When Nb$_2$TaMo (C2/m, monoclinic) is calculated with LDA (VWN), the calculated bandgap energy is 0.00 eV.
When Mg3Hg2Se3Te2 (Cm) is calculated with HISS+SOC, the calculated bandgap energy is 1.42 eV.
When GeSi$_3$ (P$\bar{6}$m2, hexagonal) (-3% biaxial strain in the (0001) plane) is calculated with SOGGA11-X, the calculated bandgap energy is 2.55 eV.
When CdHg$_3$STe$_3$ (Amm2, orthorhombic) is calculated with HISS, the calculated bandgap energy is 0.49 eV.
We ran DFT (PBEsol) on Sc$_3$Pd$_2$Au (P4/mmm, tetragonal) (on the lattice of Sc3Pd2Cu) and found that its calculated bandgap energy is 0.00 eV.
When Mg$_2$Zr$_2$Au$_2$AgZn (P$\bar{4}$m2, tetragonal) is calculated with HSEsol, the calculated bandgap energy is 0.00 eV.
When MgSc2GeO6 (R3) is calculated with GW (G₀W₀@HSE06), the calculated bandgap energy is 7.35 eV.
We ran hybrid DFT (HSE06) on Y$_2$NiAuC (P4/mmm, tetragonal) (on the lattice of Y2NiCuC) and found that its calculated bandgap energy is 0.00 eV.
We ran DFT (r2SCAN) on YHfAs (P4/nmm) and found that its calculated bandgap energy is 0.00 eV.
When Cd$_3$Mn$_3$Se$_4$Te$_2$ (P3m1, trigonal) is calculated with hybrid DFT (HSE06) (remark: not the ground state), the calculated bandgap energy is 0.76 eV.
When K$_4$HClBr$_2$ (P2/m, monoclinic) is calculated with M06-SX, the calculated bandgap energy is 4.95 eV.
When BaPt$_2$Ni (R$\bar{3}$m, rhombohedral) is calculated with hybrid DFT (HSE06), the calculated bandgap energy is 0.00 eV.
We ran r2SCAN+SOC on MgRhCuIn (Pmmm, orthorhombic) and found that its calculated bandgap energy is 0.00 eV.
When Ta5NbN6 (P-62m) is calculated with PBEsol+DMFT, the calculated bandgap energy is 0.00 eV.
We ran DD-RSH-CAM on CuNbO3 (C2/m) (-1.5% biaxial strain in the (100) plane) and found that its calculated bandgap energy is 3.08 eV. When unstrained CuNbO3 (C2/m) is measured, the band gap is 2.0 eV.
We ran WC on MgZn$_2$O$_3$ (I4/mmm, tetragonal) (at 6 GPa) and found that its calculated bandgap energy is 1.64 eV. Experiment gives MgZn2O3 (alloy, P63mc) a band gap of 3.99 eV (film, optical transmission).
We ran B1WC on Mg2Zn2SSe3 (P3m1) (+1% uniaxial strain along [11-20]) and found that its calculated bandgap energy is 2.53 eV.
When CaIrGe2 (R-3m) is calculated with hybrid DFT (HSE06), the calculated bandgap energy is 0.00 eV.
We ran LDA (VWN) on CsPbCl3 (R-3c) (on the lattice of CsPbBr3) and found that its calculated bandgap energy is 2.35 eV.
We ran HSE06+D3(BJ) on MoSnS$_2$Se$_2$ (P$\bar{6}$m2, hexagonal) and found that its calculated bandgap energy is 0.00 eV.
We ran optB86b-vdW on LaLu$_3$N$_2$Se$_2$F$_2$ (Cm, monoclinic) and found that its calculated bandgap energy is 1.55 eV.
We ran r2SCAN+rVV10 on SrMg$_2$Ag$_4$ (I4/mmm, tetragonal) and found that its calculated bandgap energy is 0.00 eV.
We ran evGW0@r2SCAN on MgZn$_3$Se$_2$Te$_2$ (P3m1, trigonal) and found that its calculated bandgap energy is 1.85 eV.
When TiV$_5$C$_3$ (R3, rhombohedral) is calculated with DFT-LDA, the calculated bandgap energy is 0.00 eV.
When YRe$_2$Ga$_2$C (P4/mmm, tetragonal) (on the lattice of YMn2Ga2C) is calculated with SCAN+rVV10, the calculated bandgap energy is 0.00 eV.
When scheelite-type SrMoO$_4$ (+1.5% biaxial strain in the (100) plane) is calculated with AM05, the calculated bandgap energy is 3.74 eV.
When Cd$_3$ZnS$_3$Se (R3m, rhombohedral) is calculated with DFT (PBEsol), the calculated bandgap energy is 1.01 eV.
We ran WC on PbGeSi4 (Imm2) (remark: doubtful: the gap is so narrow that the bands may be crossed or inverted) and found that its calculated bandgap energy is 0.03 eV.
When orthorhombic NiGe (Pnma) (-3% biaxial strain in the (001) plane, other dimensions held) is calculated with DFT-LDA, the calculated bandgap energy is 0.00 eV.
We ran PBEsol0 on tetragonal ZrO$_2$ (+1.5% shear strain between [100] and [001]) and found that its calculated bandgap energy is 6.41 eV. When unstrained ZrO2 (tetragonal, P42/nmc) is measured, the band gap is 5.8 eV.
When LiBaSb (P6$_3$/mmc, hexagonal) is calculated with SOGGA11-X, the calculated bandgap energy is 2.62 eV.
We ran sX-LDA on AgIn$_2$AsTe$_2$ (I$\bar{4}$m2, tetragonal) and found that its calculated bandgap energy is 0.24 eV.